Formula; Symmetry; experiment; Theory; Atomic volume [Å3/atom]
tetragonal CoPt8; I4/mmm; -; r²SCAN; 14.9
cubic Ca3SnS4; Pm-3m; -; r²SCAN; 23.6
hexagonal SrBeSi; P63/mmc; -; r²SCAN; 21.6
tetragonal Y4Sb3Te5; P-4m2; -; r²SCAN+rVV10; 28.2
rhombohedral CsGe7P15; R3m; -; r²SCAN+rVV10; 21.5
hexagonal CuZnSi; P63/mmc; -; r²SCAN; 14.3
orthorhombic RbKHfTaON3; Pbca; -; r²SCAN; 19.0
FeAu7; Fm-3m; -; r²SCAN; 17.1
Y3RhO; Cmcm; -; r²SCAN; 20.3
tetragonal Zr2FeNiSb2; I-42d; -; HSEsol; 18.2
cubic FeHfTe; F-43m; -; r²SCAN+rVV10; 18.0
cubic aluminum antimonide; Pm-3n; AlSb (F-43m): volume = 28.86 Å³/atom (diffraction); r²SCAN+rVV10; 36.4
orthorhombic ZnBe2S3; Fdd2; -; r²SCAN+rVV10; 15.9
cubic SrCa2; Fd-3m; -; r²SCAN; 49.5
Al3Ti8O16; P-4m2; -; r²SCAN; 10.7
W2TeSe3; P-6m2; -; HSE06+D3; 22.4